DFT (PBEsol) run on Ge₃Si [P4̄m2] finished: mean atomic volume = 22.0 Å^3/atom
vdW-DF-C09 run on ZrSi₃O₈ [R3m], fixed GeSi₃O₈ cell finished: computed bandgap = 4.69 eV
DFT (PBEsol) run on natrite (sodium carbonate), under biaxial strain of +2% in the (010) plane (remark: doubtful) finished: orientationally averaged effective hole mass (harmonic average) = 2.893 m_0
DFT (r2SCAN) run on HfZrN2 [P4/mmm], -2% uniaxial strain along [100] (remark: without LO-TO splitting) finished: top zone-centre optical mode = 535 cm^-1
PBE0@PBE run on HfZrS₄, two-dimensional crystal, uniaxial strain of +2% in the sheet plane, transverse to the shortest primitive vector finished: computed bandgap = 2.89 eV
LDA+U run on Mn₂P₂S₃Se₃ [Cm], under biaxial strain of -1.5% in the (001) plane finished: maximum spin magnetic moment on a single atom = 4.274 μ_B; vs observed: unstrained MnPS1.5Se1.5 (alloy, layered rhombohedral, MnPSe3 type, R-3): ordered moment 4.37 μB (for Mn, 15 K, neutron magnetic PDF)
DFT (PBE) run on Pt₂GeSi [P4/mmm], under 8 GPa pressure (remark: doubtful) finished: a-axis length = 2.996 Å, lattice parameter c = 6.659 Å
MEAM (force field) run on MnFeCo [Fmm2] finished: bulk elastic modulus = 175 GPa